Fe₃NiAl₄ in P4/mmm
functional: r²SCAN
incompressibility: 127 GPa

MgInAsTe in Pca2₁
functional: HSE06
theoretical E_gap: 1.8 eV

(201) SmPt₃Ge surface in P4/nmm
functional: r²SCAN
γ_surf: 1.2 J/m2

Sr₁₅LaAcHf₁₅O₄₈ in P1
functional: r2SCAN0
volumetric mass density: 7.74 g cm⁻³
E_compound − E_competing phases: 23 meV/atom

CsLi₄AlAs₂S in Ibam
functional: r2SCAN+rVV10
cell volume per atom: 20 Å^3/atom

Hf₂Bi in P6₃/mmc
functional: GGA-PBEsol
cell volume per atom: 23 Å^3/atom

Sb2Te in R-3m
functional: r2SCAN+rVV10
net magnetization: 0.0 μ_B/atom

Sc2Ta3Hg2C4 in R-3m
functional: r²SCAN
theoretical E_gap: 0.0 eV

SiC in Pmc21
functional: r²SCAN
cell volume per atom: 10 Å^3/atom
measured: SiC (R3m): volume = 10.35 Å³/atom (diffraction)

BaPbSe₂ in Fd-3m
functional: r²SCAN
volumetric mass density: 6.31 g cm⁻³
E_compound − E_competing phases: 23 meV/atom
cohesive energy (E_coh): 3.99 eV per atom

PbZn₆In₈Se₂₀ in I-4
functional: r2SCAN+rVV10
cell volume per atom: 27 Å^3/atom

(0001) anti-CdI2-type dititanium oxide surface
functional: GGA-PBEsol
γ_surf: 1.9 J/m2

HgZn₂Si₃As₆ in Pna2₁
functional: r²SCAN
volumetric mass density: 5.37 g cm⁻³
E_compound − E_competing phases: 27 meV/atom
cohesive energy (E_coh): 3.07 eV per atom

(110) Y₂AlSi₂ surface in Immm
functional: r²SCAN
vacuum work function: 3.8 eV

CsHf2N3 in R3m
functional: r²SCAN
E_f: -1.4 eV per atom

TbLuBr3 in Pbam
functional: r2SCAN+rVV10
modulus of elasticity in shear: 13 GPa
tensile modulus: 31 GPa

BaScSiO₄F in C2/c
functional: r²SCAN
volumetric mass density: 4.32 g cm⁻³
E_compound − E_competing phases: 62 meV/atom
cohesive energy (E_coh): 6.40 eV per atom

Al₇As₃P₂S₃ in Pmc2₁
functional: r2SCAN+rVV10
modulus of elasticity in shear: 33 GPa
tensile modulus: 85 GPa

TlPd2O4 in I41/a
functional: r²SCAN
theoretical E_gap: 0.0 eV

Ba2LaIn4B4N4 in P-6m2
functional: GGA-PBEsol
cell volume per atom: 20 Å^3/atom

La₃BiSe₃ in R3c
functional: r2SCAN+rVV10
net magnetization: 0.0 μ_B/atom

MgVRuIr in F-43m
functional: r²SCAN
theoretical E_gap: 0.0 eV

CaBi2O6 in P-31m, interstitial Cu
functional: r²SCAN
V(host + one Cu atom) − V(host): 12.2 Å^3
total magnetic moment of the cell with one extra Cu atom relative to the pristine cell: 0.00 Bohr magnetons

(10-12) ordered Mg₀.₆₂₅Hg₀.₃₇₅ surface in P6₃/mcm
functional: r²SCAN
vacuum work function: 3.8 eV

LaBi₂₂MoAs₈Se₂₄ in P1
functional: r2SCAN+rVV10
remark: the magnetic order is undecided
net magnetization: 0.1 μ_B/atom

HfSnO₄ in P2/m
functional: r²SCAN
incompressibility: 216 GPa

NaCdInI2Br2 in Pnma
functional: HSE06
theoretical direct band gap: 2.92 eV
theoretical E_gap with SO coupling: 2.85 eV

β-MgPd₃ in Pm-3m
functional: r²SCAN
E_f: -0.5 eV per atom

GdZn₃N₁₆H₃₂SeCl₇ in Pm
functional: r2SCAN+rVV10
cell volume per atom: 10 Å^3/atom

PbAl2O4 in Amm2
functional: r²SCAN
volumetric mass density: 5.71 g cm⁻³
cohesive energy (E_coh): 5.71 eV per atom
measured: PbAl2O4 (P21): density = 5640 kg/m³

Sr5La2Pd17 in P-3m1
functional: r²SCAN
net magnetization: 0.0 μ_B/atom

NaSr5GeSe5 in Amm2
functional: r²SCAN
cell volume per atom: 30 Å^3/atom